WTi in #221, [111] axis strained uniaxially by -2.4% by DFT (PBE) (remark: without LO-TO splitting) → maximum zone-center phonon frequency (no LO-TO splitting) 247 1/cm
CuAu-ordered AlGaN2, -2% equibiaxial strain in (001) by HSE06@PBE → calculated direct gap Eg,dir 4.064 eV
dicopper tin trisulfide in #9, +2.4% equibiaxial strain in (001) by WC → strain energy 9.491 meV atom⁻¹, mean in-plane stress (negative in compression) 3.118 GPa
LiInS2 in P3m1 by MACE-MPA-0 (machine-learned potential) → enthalpy of formation -0.9 eV atom⁻¹
osbornite (titanium mononitride) by DFT (LDA) → enthalpy of formation -2.2 eV atom⁻¹; vs experiment: formation enthalpy = -80.5 kcal/mol (face-centred cubic)
Pt6GeSi2 in P-6, +2% uniaxial strain along [0001], other dimensions held by DFT (r2SCAN) → mean NN distance 2.451 angstrom, shortest Ge nearest-neighbour distance 2.416 angstrom, longest Ge bond length in the first coordination shell 2.416 angstrom
Si2CN4 in Aea2, +1.2% biaxial strain in the (001) plane by GFN1-xTB (tight binding) → strain energy 4.145 meV atom⁻¹, mean in-plane stress (negative in compression) 3.842 GPa
Sr2RuNbO6 in I4/m, -1.5% biaxial strain in the (001) plane by PBEsol+D3(BJ)-ATM → electronic DOS in a window of about ±0.2 eV centered on the Fermi energy 0.324 states/eV per atom, near-EF spin polarization -74.37 %, largest local magnetic moment (spin contribution) 0.561 Bohr magnetons, strain energy 5.840 meV atom⁻¹, mean in-plane stress (negative in compression) -5.281 GPa
Sr2SnNbO6 in P4/mmm by SevenNet-l3i5 (machine-learned potential) → modulus of rigidity (Hill average) 65.96 GPa, Hill-averaged Young's modulus 171.1 GPa, elastic constant C11 228.7 GPa, elastic constant C12 118.8 GPa, elastic constant C13 68.98 GPa, elastic constant C33 295.9 GPa
Mg4GeSiO8 in I-4 by rigid-ion Morse (force field) → elastic constant C44 60.51 GPa, ν_VRH 0.366, longitudinal acoustic velocity (polycrystalline average) 6.986 km/s, polycrystalline transverse sound velocity 3.210 km/s, Debye temperature derived from elastic moduli 470.3 K
SrSi6N8 in #44 by DFT (PBEsol) → atomic volume 12 Å^3/atom; vs experiment: volume = 11.64 Å³/atom (diffraction)
Ti2PbCaO6 in #123 by DFT (PBE) (remark: doubtful) → directional harmonic mean hole mass ⟨1/mh*⟩⁻¹ 1.436 m₀
SnTiSi8C10 in #160 by DFT (PBEsol) → modulus of rigidity (Hill average) 113.1 GPa, Hill-averaged Young's modulus 286.1 GPa, elastic constant C11 410.4 GPa, elastic constant C12 114.9 GPa, elastic constant C13 75.62 GPa, elastic constant C33 472.9 GPa
Cd5MgS3Se3 in #6 by DFT (PBEsol) → calculated direct gap Eg,dir 0.921 eV
hafnium titanate in #12, uniaxially strained by +3% along [010], zero transverse strain by DFT (PBEsol) → calculated bandgap energy 2.7 eV; vs experiment: HfTiO4 (orthorhombic, Pbcn): optical gap = 3.42 eV (film, as deposited, indirect allowed transition, XPS Hf:Ti 0.48:0.52, optical absorption)
rock-salt BaS in Fm-3m by WC → atomic volume 32 Å^3/atom; vs experiment: volume = 32.58 Å³/atom (diffraction)
La3Ni2Ge3 in Cmcm by DFT (PBE) → a-axis lattice constant 4.271 angstrom, b-axis lattice constant 11.20 angstrom, lattice parameter c 14.76 angstrom
NbCrN2 in #123 by hybrid DFT (HSE06) → largest local magnetic moment (spin contribution) 2.637 Bohr magnetons
barium aluminum niobate in #123 by DFT (PBEsol) → modulus of rigidity (Hill average) 110.4 GPa, Hill-averaged Young's modulus 271.9 GPa, elastic constant C11 323.9 GPa, elastic constant C12 105.5 GPa, elastic constant C13 106.3 GPa
Cd2Zn2S3Se in Pm by DFT (PBE) → calculated direct gap Eg,dir 0.887 eV
NiBr3 in #148, using the CrBr3 cell parameters by DFT (PBE) → magnetic moment per atom 0.2 Bohr magnetons per atom
SnSi4C5 in #160 by LAK → calculated bandgap energy 1.8 eV
NiCo3Si8 in #12, [010] axis strained uniaxially by +1% by PET-OMAD-S (machine-learned potential) → atomic volume 13 Å^3/atom
AgScCs2Cl6 in #123, ordered P4/mmm structure with 33% unlike-atom pairs by CHGNet 0.3.0+D3(BJ) (machine-learned potential) → ΔE relative to the Fm-3m configuration 48.01 meV atom⁻¹
W2S3Se, two-dimensional (2D) nanosheet, +1% uniaxial strain along the shortest lattice vector by DFT (PBE) → strain energy 1.109 meV atom⁻¹, σ2D (uniaxial, tensile positive) 1.278 N/m
tetragonal STO by DFT (r2SCAN) (remark: without LO-TO splitting) → maximum zone-center phonon frequency (no LO-TO splitting) 835 1/cm; vs experiment: SrTiO3 (cubic perovskite, Pm-3m): highest zone-centre phonon = 544 cm⁻¹ (single crystal, 300 K, infrared ellipsometry)
AuCu3Ge4 in P2/m by PW91 → enthalpy of formation 0.1 eV atom⁻¹
Ni2Co3Si10 in #12 by PET-OMat-S (machine-learned potential) → atomic volume 13 Å^3/atom
Bi2AlGa in #8 by DFT (PBE) → density 6.391 g/cm³, mean NN distance 2.786 angstrom, a-axis lattice constant 23.57 angstrom, b-axis lattice constant 4.555 angstrom, lattice parameter c 7.472 angstrom, β (conventional cell) 90.01 degrees
Bi3Se2S in #164 by PET-MAD-S 1.6 (machine-learned potential) → enthalpy of formation -0.1 eV atom⁻¹
sodium thallide in #227, +3% equibiaxial strain in (110) by optB86b-vdW → electronic DOS in a window of about ±0.2 eV centered on the Fermi energy 0.398 states/eV per atom, average band velocity magnitude at EF 6.469 10⁵ m/s, strain energy 4.965 meV atom⁻¹, mean in-plane stress (negative in compression) 1.037 GPa
Sc2Ge2S5 in #164 by HSE03 → calculated direct gap Eg,dir 1.236 eV